Within PBEsol, tetragonal SrCa2Al [No. 99] is found to have a phonon-limited resistivity at 300 K of 36.7 μΩ cm.

Within TM, orthorhombic VRh [No. 65] is found to have a density of states within about 0.2 eV of the Fermi level of 0.758 states/eV per atom and a mean Fermi velocity of 2.720 10⁵ m/s.

Within PBEsol, monoclinic diindium trisulfide [No. 12] (+2% biaxial strain in the (001) plane) is found to have a volume of 23.4 Å³/atom. In the lab, unstrained In2S3 (R-3c) shows a volume of 21.83 Å³/atom (diffraction).

Within BEEF-vdW, orthorhombic Ti2BN [No. 63] is found to have a density of states within about 0.2 eV of the Fermi level of 0.385 states/eV per atom.

Within PBEsol, tetragonal NiCu4 [No. 87] (-2.4% biaxial strain in the (001) plane) is found to have a lowest optical phonon at the zone centre (negative if imaginary) of 179.3 cm⁻¹.

Ag3AuSe2 [R32] (-2% uniaxial strain along [11-20]) was studied in PET-MAD-S 1.6 (machine-learned potential) (remark: without LO-TO splitting), where its top optical phonon equals 200 cm-1.

CaAu2Ge2 [I4/mmm] was studied in PET-OMat-S (machine-learned potential), where its volume equals 21.2 Å³/atom. When CaAu2Ge2 (I4/mmm) is measured, the volume is 20.08 Å³/atom (diffraction).

Within revPBE0, rhombohedral Ga6BAs7 [No. 160] is found to have a volume of 21.9 Å³/atom.